DFT results

Formula & Symmetry & System & Theory & Remark & Result & experiment \\
\hline
TaVGe & P3m1 & - & PET-MAD-S 1.6 (machine-learned potential) & without LO-TO splitting & highest-frequency Γ mode without LO–TO splitting 303 cm-1 & - \\
ordered Sc0.5In0.5N & R3m & +1.6% (0001) biaxial strain & MACE-MPA-0+D3(BJ) (machine-learned potential) & - & average volume per atom 15 Å3/atom & - \\
cubic ZrN & - & - & DFT-r2SCAN & - & λe-ph 0.853; electron mean free path at room temperature 4.731 nm & electron–phonon coupling constant = 0.627 (by McMillan's formula from the critical temperature) \\
delafossite InCuO2 & R-3m & - & DFT-PBEsol & doubtful & harmonic mean of the directional hole effective masses 3.515 mₑ & - \\
rock-salt SrSe & Fm-3m & - & DFT-PBE & - & average volume per atom 31 Å3/atom & volume = 30.23 Å³/atom (diffraction) \\
Li & Im-3m & -0.75% biaxial strain in the (111) plane & PET-OMat-S (machine-learned potential) & - & ΔE vs. the undeformed cell 0.209 meV/atom; average in-plane normal stress (+ tensile, − compressive) -0.222 GPa & - \\
InAuPdGe & P3m1 & - & DFT-PBEsol & - & bulk modulus 107 GPa & - \\
β-Sn & - & +0.8% (001) biaxial strain & DFT-r2SCAN & - & density of states within about 0.2 eV of the Fermi energy 0.450 states/eV per atom; average band velocity magnitude at EF 13.37 10⁵ m/s; direction-averaged ωp 9.032 eV; Drude plasma frequency for light polarized in the basal plane 9.285 eV; ωp ∥ c 8.503 eV; orientationally averaged ρλ figure of merit 8.673 10⁻¹⁶ Ω m² & - \\
zinc-blende InP & F-43m & - & DFT-PBEsol & - & longitudinal wave velocity of the polycrystalline aggregate 4.777 km/s; shear sound speed (polycrystalline) 2.591 km/s; ΘD (elastic) 292.8 K & longitudinal speed of sound = 5.13 km/s, transverse speed of sound = 3.08 km/s, Debye temperature = 420 K (cubic, 300 K) \\
Ta2Mo3 & R-3m & - & BLYP & - & density of states within about 0.2 eV of the Fermi energy 0.528 states/eV per atom & - \\
VSe & P63/mmc & on the lattice of NiSe & DFT-PBEsol & - & mean NN distance 2.463 Å; ⟨dNN⟩ (V site, 8-fold coordination) 2.485 Å & - \\
LaAuGe & P63mc & +0.75% (0001) biaxial strain & DFT-PBE & - & average volume per atom 24 Å3/atom & unstrained LaAuGe (P63mc): volume = 23.45 Å³/atom (diffraction) \\